DFT results

Within AM05, Y2ScInN4 (space group I4/mmm) is found to have an average volume per atom of 13.3 Å^3/atom.

Within r2SCAN+rVV10, Fe6Co3SiGe2 (space group No. 12) is found to have an average volume per atom of 11.8 Å^3/atom.

Mo2Ru2CoIrSi6 (space group Fmm2) was studied in r²SCAN, where its average volume per atom equals 15.1 Å^3/atom.

Within SCAN, KLiSe (space group P4/nmm) (at 4.5 GPa) is found to have an average volume per atom of 21.4 Å^3/atom. When KLiSe (P4/nmm) at ambient pressure is measured, the volume is 24.62 Å³/atom (diffraction).